crystal, space group, case, theory, result, experiment
thorium nitride fluoride, R-3m, "Ta_Th, on 1 of 8 sublattice sites", HISS, calculated widest gap near the Fermi level 2.889 eV; calculated gap between filled and empty levels 1.076 eV; net spin moment of the cell 1 μB; largest spin moment on one atom 0.040 μB, undoped ThNF (R-3m): band gap = 3.0 eV (approximate experimental value)
ferroelectric RbH2PO4, Fdd2, -, r²SCANh, calculated widest gap near the Fermi level 6.913 eV; calculated gap between filled and empty levels 6.913 eV, -
Bi2O2Se, I4/mmm, "Ga substituting for Bi, 25% Ga", HSE06 hybrid DFT, calculated widest gap near the Fermi level 1.456 eV; calculated gap between filled and empty levels 1.456 eV, -
Cd2Zn6S5Se3, P3m1, "neutral Se_S (site 2 of 5), 48-site supercell", HSE06 hybrid DFT, calculated widest gap near the Fermi level 1.867 eV; calculated gap between filled and empty levels 1.867 eV, -
MgP2, Cmce, -, GGA-PBEsol, calculated widest gap near the Fermi level 0.643 eV; calculated gap between filled and empty levels 0.643 eV, -
La2Y2Lu2O9, P-3m1, "Sc substituting for Y, 1 in 6", HSE06 hybrid DFT, calculated widest gap near the Fermi level 5.299 eV; calculated gap between filled and empty levels 5.299 eV, -
BaLa2O4, Fd-3m, "Y_La, on 1 of 8 sublattice sites", HSE06 hybrid DFT, calculated widest gap near the Fermi level 4.841 eV; calculated gap between filled and empty levels 4.841 eV, -
SiO2, P1, "neutral O vacancy (site 2 of 8), 24-atom cell", TASK, calculated widest gap near the Fermi level 6.619 eV; calculated gap between filled and empty levels 6.619 eV, "undoped SiO2 (hexagonal, P3121): band gap = 8.9 eV (direct)"
In3Ga3S2Se4, P3m1, -, HISS, calculated widest gap near the Fermi level 1.220 eV; calculated gap between filled and empty levels 1.220 eV, -
pyrite-type zinc dioxide, -, -, HSE06 hybrid DFT, calculated widest gap near the Fermi level 4.513 eV; calculated gap between filled and empty levels 4.513 eV, "ZnO2 (Pa-3): band gap = 4.6 eV (nanostructure, optical absorption)"
Li2NbVSe4, P-6m2, -, HSEsol, calculated widest gap near the Fermi level 0.521 eV; calculated gap between filled and empty levels 0.521 eV, -
In3Al4AsSb6, Cm, -, HSE12+SOC, calculated widest gap near the Fermi level 0.404 eV; calculated gap between filled and empty levels 0.404 eV, -